Calculated properties

Measurements on Ga2 Te5 (I4/m) find a smallest direct gap of 1.36 eV (film, optical absorption corrected for scattering). hybrid DFT (HSE06) gives Ga2 Te5 (I4/m) a calculated bandgap energy of 1.5 eV.